Computed values

[PBEsol] TiNbCN in P3̄m1, no. 164, cell parameters taken from TiMoCN: DOS within ~0.2 eV of EF = 0.423 states/eV per atom
[PBEsol] B19 TiPd in Pmma, no. 51, ε_biax = +2.4% in the (100) plane, all other strains zero: DOS within ~0.2 eV of EF = 1.221 states/eV per atom, Fermi-surface average of vF = 2.784 10⁵ m/s, E(ε) − E(0) = 17.64 meV atom⁻¹, average in-plane stress (σxx + σyy)/2 (tensile > 0) = 7.822 GPa
[MS2] TaHfS₃Se in P3m1, no. 156, cell parameters taken from VHfS₃Se: DOS within ~0.2 eV of EF = 0.398 states/eV per atom
[LDA] YbCo2 in Fd-3m, +3% biaxial strain in the (001) plane, other dimensions held (remark: 4f moments left out): DOS within ~0.2 eV of EF = 1.498 states/eV per atom, spin polarisation near the Fermi level = -61.40 %, highest spin moment of any atom = 0.797 μB
[LDA+SOC] Ti3Au in P4/mmm, +2% biaxial strain in the (001) plane: DOS within ~0.2 eV of EF = 1.008 states/eV per atom, Fermi-surface average of vF = 2.124 10⁵ m/s
[LDA+SOC] VGe in P213: DOS within ~0.2 eV of EF = 0.552 states/eV per atom
[LDA] CdO in P6₃/mmc, no. 194: DOS within ~0.2 eV of EF = 0.142 states/eV per atom, energy difference ΔE vs. the rock salt (B1) structure = 46.69 meV atom⁻¹
[HSE06] ZrAuAl in P-6m2: DOS within ~0.2 eV of EF = 0.421 states/eV per atom, Fermi-surface average of vF = 5.718 10⁵ m/s, VRH shear modulus G = 73.69 GPa, aggregate Young's modulus Y (VRH) = 187.2 GPa, elastic stiffness constant C11 = 260.5 GPa, elastic stiffness constant C12 = 97.28 GPa
[WC] La₂Ni₂Al in Immm, no. 71: DOS within ~0.2 eV of EF = 0.794 states/eV per atom
[MGGAC] FeB-type TiSi in Pnma, +1.12% shear strain between [100] and [010]: DOS within ~0.2 eV of EF = 0.261 states/eV per atom
[LDA] Sr2AuSb in R-3m, on the lattice of Sr2AuAs: DOS within ~0.2 eV of EF = 0.371 states/eV per atom, Fermi-surface average of vF = 2.101 10⁵ m/s
[r²SCAN+rVV10] MnCu₄In in F4̄3m, no. 216, under uniaxial strain of +3% in the [110] direction: DOS within ~0.2 eV of EF = 0.318 states/eV per atom, spin polarisation near the Fermi level = 24.39 %, highest spin moment of any atom = 4.281 μB, E(ε) − E(0) = 5.128 meV atom⁻¹, uniaxial tensile stress (negative in compression) = 4.161 GPa; vs experiment: unstrained MnCu4In (P63mc): ordered moment = 4.5 μB (for Mn, at 22 K, by neutron diffraction)
[HSE06] Co₃PdMn₄ in Im3̄m, no. 229: DOS within ~0.2 eV of EF = 0.660 states/eV per atom, spin polarisation near the Fermi level = -64.99 %, highest spin moment of any atom = 4.136 μB
[PBEsol] Mg₅GaSn in P4/mmm, no. 123: DOS within ~0.2 eV of EF = 0.301 states/eV per atom
[PBEsol] AuAgIn₃Sn in Pmm2, no. 25, pressurized to 4.5 GPa: DOS within ~0.2 eV of EF = 0.353 states/eV per atom
[PBEsol] WRu₃C₄ in R3m, no. 160: DOS within ~0.2 eV of EF = 0.452 states/eV per atom, VRH shear modulus G = 45.53 GPa, aggregate Young's modulus Y (VRH) = 128.2 GPa, Poisson's ratio (Voigt–Reuss–Hill average) = 0.408, polycrystalline P-wave velocity = 5.450 km/s, speed of sound (shear waves, polycrystal) = 2.151 km/s
[r²SCAN+SOC] full-Heusler VRu₂Si (remark: not the ground state): DOS within ~0.2 eV of EF = 0.550 states/eV per atom, highest spin moment of any atom = 1.045 μB, maximum absolute m_orb over all atomic sites = 0.008 μB
[PBEsol] MoIr in P4/mmm, no. 123: DOS within ~0.2 eV of EF = 0.516 states/eV per atom, Fermi-surface average of vF = 7.418 10⁵ m/s
[r²SCAN+rVV10] Sc₂TiB₆ in P6/mmm, no. 191: DOS within ~0.2 eV of EF = 0.257 states/eV per atom
[HSE06] BaMgIn₃ in I4̄m2, no. 119, biaxially strained by -1% in the (001) plane: DOS within ~0.2 eV of EF = 0.258 states/eV per atom, E(ε) − E(0) = 1.447 meV atom⁻¹, average in-plane stress (σxx + σyy)/2 (tensile > 0) = -0.828 GPa
[r²SCAN-L] VNbP₂ in P3̄m1, no. 164: DOS within ~0.2 eV of EF = 0.599 states/eV per atom, Fermi-surface average of vF = 2.524 10⁵ m/s
[r2SCAN] β1-Cu3Al in Fm-3m: DOS within ~0.2 eV of EF = 0.257 states/eV per atom, Fermi-surface average of vF = 12.19 10⁵ m/s, VRH shear modulus G = 43.98 GPa, aggregate Young's modulus Y (VRH) = 120.2 GPa, elastic stiffness constant C11 = 158.8 GPa, elastic stiffness constant C12 = 146.2 GPa; vs experiment: Cu3Al (bcc, Im-3m): Young's modulus = 81.4 GPa (polycrystal, 873 K)
[r2SCAN] Sn₂Ge₃C in P3m1, no. 156, biaxially strained by -1.2% in the (101̄0) plane: DOS within ~0.2 eV of EF = 0.091 states/eV per atom, E(ε) − E(0) = 3.177 meV atom⁻¹, average in-plane stress (σxx + σyy)/2 (tensile > 0) = -1.961 GPa
[r²SCAN+D3(BJ)-ATM] ZrTiN₂ in P6̄m2, no. 187: DOS within ~0.2 eV of EF = 0.277 states/eV per atom, Fermi-surface average of vF = 4.210 10⁵ m/s, directionally averaged bare plasma frequency = 4.389 eV, ħω_p,ab = 3.407 eV, ωp ∥ c = 5.879 eV, directionally averaged resistivity–mean free path product = 14.50 10⁻¹⁶ Ω m²
[PBEsol+SOC] ZrCoPtZn in F4̄3m, no. 216: DOS within ~0.2 eV of EF = 0.447 states/eV per atom, highest spin moment of any atom = 0.989 μB, maximum absolute m_orb over all atomic sites = 0.035 μB
[HSE12] Ti₂ZnAl in I4/mmm, no. 139: DOS within ~0.2 eV of EF = 0.564 states/eV per atom, Fermi-surface average of vF = 4.427 10⁵ m/s
[r²SCAN+SOC] Mg₄Bi in P3̄m1, no. 164 (remark: doubtful): DOS within ~0.2 eV of EF = 0.431 states/eV per atom
[r2SCAN] NiZn2Si in I4/mmm, on the lattice of NiCu2Si: DOS within ~0.2 eV of EF = 0.337 states/eV per atom, Fermi-surface average of vF = 6.746 10⁵ m/s, highest spin moment of any atom = 0.000 μB
[LAK] Ag2Rh3Zn in P4/mmm, on the lattice of Ag2Cu3Zn: DOS within ~0.2 eV of EF = 0.963 states/eV per atom, spin polarisation near the Fermi level = -48.92 %, highest spin moment of any atom = 0.965 μB
[TM] PdAuAgIn in I-4m2, -1.2% biaxial strain in the (100) plane: DOS within ~0.2 eV of EF = 0.373 states/eV per atom, Fermi-surface average of vF = 9.360 10⁵ m/s, E(ε) − E(0) = 1.338 meV atom⁻¹, average in-plane stress (σxx + σyy)/2 (tensile > 0) = -1.359 GPa
[SCAN] NbRu₂CN₂ in Amm2, no. 38: DOS within ~0.2 eV of EF = 0.535 states/eV per atom
[rev-vdW-DF2] NiCoS₂ in P4̄m2, no. 115 (remark: not the ground state): DOS within ~0.2 eV of EF = 1.128 states/eV per atom, Fermi-surface average of vF = 2.884 10⁵ m/s, spin polarisation near the Fermi level = -4.00 %, highest spin moment of any atom = 0.144 μB